At the PBE level, the (010) GaAlIn3As5 surface in Cm, monoclinic (8.4 Å thick film) shows an ionization potential of 4.99 eV.

According to LDA, the (110) zinc-blende CdS surface (16.8 Å thick film) has an ionization potential of 6.05 eV. In the lab, CdS (phase not stated) shows an ionisation energy of 6.7 eV (single crystal, (110) face, 1x1 surface).

At the PBE level, the (110) InSb surface (14.1 Å thick film) shows an ionization potential of 4.51 eV. When it is measured, the ionisation energy is 4.77 eV (single crystal, (110) face, 300 K, p-type, 5e14 cm-3, photoelectric emission).

At the PBEsol level, the (010) Sn3PbO8 surface in Cmmm, orthorhombic (10.3 Å thick film) shows an ionization potential of 7.24 eV.

According to PBE, a (010)-cut slab of Al2GaN3 (parent-cubic {110} orientation, thickness of about 14 Å, with replacement of the outermost aluminum by yttrium) has an ionization potential of 2.88 eV.

At the PBE level, a two-dimensional structure of BAs in Fmm2, orthorhombic (N = 3 layers) shows an ionization potential of 4.70 eV.

At the PBE level, the (10-10) InSc2N3 surface in P-3m1, trigonal (11.2 Å thick film) shows an ionization potential of 3.42 eV.

At the WC level, the (010) surface of GaAl3PAs3 in Cm (4.0 Å film) shows an ionization potential of 5.64 eV.

According to rev-vdW-DF2, a two-dimensional structure of beta-InSe in P63/mmc, hexagonal (N = 3 layers) has an ionization potential of 5.77 eV.

According to PBE, the (010) BaNCSCl surface in P21/m, monoclinic (4.6 Å thick film) has an ionization potential of 6.46 eV.

According to PBE, the (0001) ilmenite-type TiNiO3 surface (18.4 Å thick film) has an ionization potential of 6.88 eV.

At the PBE level, a two-dimensional structure of MnCl3 in P3212, trigonal (N = 2 layers) (remark: not the ground state) shows an ionization potential of 6.53 eV.

At the r2SCAN level, the (001) NaCl-type MgTe surface (14.9 Å thick film) shows an ionization potential of 5.18 eV.

At the PBE level, a two-dimensional structure of PtHfS2Te2 (remark: doubtful) shows an ionization potential of 4.52 eV.

According to PBE, the (11-20) surface of LiNbO3-type ZnSnO3 in R3c (5.4 Å film) has an ionization potential of 6.79 eV.

At the r2SCAN level, the (110) GaLiSe2 surface in I-42d, tetragonal (4.2 Å thick film) shows an ionization potential of 6.36 eV.

At the PBEsol level, the (11-20) Cd5STe4 surface in R3m, rhombohedral (4.5 Å thick film) shows an ionization potential of 5.47 eV.

According to r2SCAN, the (110) zinc-blende SiGe surface (hydrogen-terminated film, 15.8 Å thick) has an ionization potential of 4.61 eV.

According to PBEsol, the (010) surface of CdHg2Te3 in Imm2 (20.7 Å film) has an ionization potential of 5.00 eV.

According to rev-vdW-DF2, a two-dimensional structure of W2SeTe3 in C2/m, monoclinic (1 ML) (remark: doubtful) has an ionization potential of 4.84 eV.

According to PW91, the (010) Ge3SSeTe surface in Cm, monoclinic (4.0 Å thick film) has an ionization potential of 5.08 eV.

At the r2SCAN level, the (110) MoHfN2O2 surface in C2/m, monoclinic (11.2 Å thick film) shows an ionization potential of 6.19 eV.

According to HSE06@PBE, the (10-10) AlN surface (10.8 Å thick film) has an ionization potential of 6.56 eV. Experiment gives AlN (P63mc) an ionisation energy of 9.5 eV (air-exposed epitaxial film, unchanged after sputter and anneal, synchrotron ARUPS).

At the PBE+D3(BJ) level, a sheet of 3R-WS2 in R3m (1 layer) shows an ionization potential of 5.69 eV. Measurements on WS2 (R3m) find an ionisation energy of 5.74 eV (film, 1 layer).

According to PBE+D3(BJ), a two-dimensional structure of In6Te2Se3S in Cm, monoclinic (1 ML) has an ionization potential of 5.79 eV.

At the PBE+D3 level, the (0001) alpha-quartz SiO2 surface (7.3 Å thick film) shows an ionization potential of 8.46 eV. When SiO2 (amorphous) is measured, the ionisation energy is 9.4 eV.

At the LDA level, a (110)-cut slab of GaN (ca. 8 Å thick, outermost gallium exchanged for boron) shows an ionization potential of 6.24 eV.

According to r2SCAN+rVV10, a two-dimensional structure of B2CSe in R3m, rhombohedral (N = 2 layers) has an ionization potential of 4.01 eV.

According to revPBE, the (110) sphalerite-type CdSe surface (4.4 Å thick film) has an ionization potential of 5.67 eV. When CdSe (phase not stated) is measured, the ionisation energy is 6.62 eV (single crystal, (110) face, 1x1 surface).

At the PW91 level, the (010) surface of MgHf2O5 in Cmcm (10.4 Å film) shows an ionization potential of 7.27 eV.

According to HSE06, the (001) surface of NiWO4 in P2/c (9.8 Å film) has an ionization potential of 7.88 eV.

At the r2SCAN+D4 level, a two-dimensional structure of Ga5InTe6 in Cm, monoclinic (1 ML) shows an ionization potential of 5.18 eV.